First-principles data

When rhombohedral trinickel diselenide (-0.5% (0001) biaxial strain) is calculated with CHGNet 0.3.0 (machine-learned potential) (remark: without LO-TO splitting), the highest zone-center phonon frequency is 199 cm⁻¹. We ran GFN1-xTB (tight binding) on wurtzite AlAs [P63mc] (remark: without LO-TO splitting) and found that its highest zone-center phonon frequency is 343 cm⁻¹. As measured, AlAs (zinc blende, F-43m) has a highest zone-centre phonon of 363 cm⁻¹ (Raman). We ran PBE on GeHfO₄ [#216] (remark: without LO-TO splitting) and found that its highest zone-center phonon frequency is 1006 cm⁻¹. We ran PBE+D3(BJ) on WSSe [#187] (remark: without LO-TO splitting) and found that its highest zone-center phonon frequency is 424 cm⁻¹. Experiment gives WSSe (P3m1) a highest zone-centre phonon of 422 cm⁻¹ (film, 1 layer, 10 K, Raman). When Cs2AuInBr6 [Fm-3m] (on the lattice of Rb2AuInBr6) is calculated with PET-OMAD-S (machine-learned potential) (remark: without LO-TO splitting), the highest zone-center phonon frequency is 169 cm⁻¹. We ran PBE on high-temperature clinoenstatite (magnesium metasilicate) [#15] ([100] axis strained uniaxially by -0.5%) (remark: without LO-TO splitting) and found that its highest zone-center phonon frequency is 1035 cm⁻¹. In experiments on unstrained MgSiO3 (R-3), the highest zone-centre phonon is 802 cm⁻¹ (powder, 293 K, Raman spectroscopy). We ran MACE-MPA-0 (machine-learned potential) on WMoAl₁₀ [#149] (remark: without LO-TO splitting) and found that its highest zone-center phonon frequency is 325 cm⁻¹. When NbMoN₂ [#187] is calculated with PET-OMAD-S (machine-learned potential) (remark: without LO-TO splitting), the highest zone-center phonon frequency is 596 cm⁻¹. When RhCoAl2 [Fm-3m] is calculated with PBEsol (remark: without LO-TO splitting), the highest zone-center phonon frequency is 349 cm⁻¹. When KMgBi [#129] (+2.25% shear, axes [100] and [001]) is calculated with r2SCAN (remark: without LO-TO splitting), the highest zone-center phonon frequency is 252 cm⁻¹. We ran AM05 on an ultrathin sheet of B₂PN (in-plane εxx = εyy = +3%) (remark: without LO-TO splitting) and found that its highest zone-center phonon frequency is 1144 cm⁻¹. We ran PBEsol on LiBaP [#189] (remark: without LO-TO splitting) and found that its highest zone-center phonon frequency is 289 cm⁻¹. When alpha-Ti [P63/mmc] is calculated with revPBE (remark: without LO-TO splitting), the highest zone-center phonon frequency is 172 cm⁻¹. When Al4As3Sb [Pmm2] is calculated with GFN1-xTB (tight binding) (remark: without LO-TO splitting), the highest zone-center phonon frequency is 358 cm⁻¹. We ran PET-MAD-S 1.6 (machine-learned potential) on Ca₃CTe [#221] (uniaxial strain ∥ [001]: -2.25%, transverse dimensions constant) (remark: without LO-TO splitting) and found that its highest zone-center phonon frequency is 416 cm⁻¹. We ran PBEsol on B2 rubidium bromide (same cell size and shape as CsBr) (remark: without LO-TO splitting) and found that its highest zone-center phonon frequency is 46 cm⁻¹. Experimentally, RbBr (Fm-3m) has a highest zone-centre phonon of 88 cm⁻¹ (film, far-infrared transmission). When AgInPCl [#156] (+1.5% (10-10) biaxial strain) is calculated with PET-OMAD-S+D3(BJ) (machine-learned potential) (remark: without LO-TO splitting), the highest zone-center phonon frequency is 344 cm⁻¹. When CdHgSSe [#160] is calculated with PBE (remark: without LO-TO splitting), the highest zone-center phonon frequency is 243 cm⁻¹. We ran MACE-MPA-0 (machine-learned potential) on LaZrNO₂ [#51] (remark: without LO-TO splitting) and found that its highest zone-center phonon frequency is 879 cm⁻¹. When Ni2Cu2CdGe [P-6m2] is calculated with PET-OMat-S (machine-learned potential) (remark: without LO-TO splitting), the highest zone-center phonon frequency is 257 cm⁻¹. When wurtzite gallium antimonide ([0001] axis strained uniaxially by -1.5%) is calculated with MACE-MPA-0+D3(BJ) (machine-learned potential) (remark: without LO-TO splitting), the highest zone-center phonon frequency is 218 cm⁻¹. Measurements on GaSb (F-43m) find a highest zone-centre phonon of 226 cm⁻¹ (by Raman scattering, on a bulk sample). We ran r2SCAN on CsCl-type RuTa (remark: without LO-TO splitting) and found that its highest zone-center phonon frequency is 139 cm⁻¹. We ran bond-order (force field) on zinc-blende CdSe [F-43m] (+2% biaxial strain in the (001) plane) (remark: without LO-TO splitting) and found that its highest zone-center phonon frequency is 222 cm⁻¹. Measurements on unstrained CdSe (zincblende, F-43m) find a zone-centre TO phonon of 169 cm⁻¹ (300 K). When YSc₂In₂N₅ [#160] is calculated with PET-OMat-S (machine-learned potential) (remark: without LO-TO splitting), the highest zone-center phonon frequency is 595 cm⁻¹. When AlB2-type tantalum diboride (+0.75% (0001) biaxial strain) is calculated with PBEsol (remark: without LO-TO splitting), the highest zone-center phonon frequency is 786 cm⁻¹. We ran PBE+D3(BJ) on 1T-PtSe2 [P-3m1] (remark: without LO-TO splitting) and found that its highest zone-center phonon frequency is 217 cm⁻¹. We ran PBE on B1 lanthanum phosphide (same cell size and shape as LaSe) (remark: without LO-TO splitting) and found that its highest zone-center phonon frequency is 146 cm⁻¹. We ran GFN1-xTB (tight binding) on WMo3S6Se2 [P-6m2] (remark: doubtful: it relaxed to a cell whose proportions differ from the given one's by over 8%; without LO-TO splitting) and found that its highest zone-center phonon frequency is 406 cm⁻¹. When an ultrathin sheet of WS₂ (tungsten disulfide) (+1.5% uniaxial strain along the shortest lattice vector) is calculated with GFN1-xTB (tight binding) (remark: without LO-TO splitting), the highest zone-center phonon frequency is 446 cm⁻¹. When rocksalt cesium iodide is calculated with LDA (remark: without LO-TO splitting), the highest zone-center phonon frequency is 74 cm⁻¹. Experimentally, CsI (Pm-3m) has a highest zone-centre phonon of 63.71 cm⁻¹ (measured phonon dispersion). We ran rev-vdW-DF2 on HfZrN2 [P4/mmm] (remark: without LO-TO splitting) and found that its highest zone-center phonon frequency is 523 cm⁻¹. When MgHgS₂ [#123] is calculated with PET-OMat-S (machine-learned potential) (remark: without LO-TO splitting), the highest zone-center phonon frequency is 262 cm⁻¹.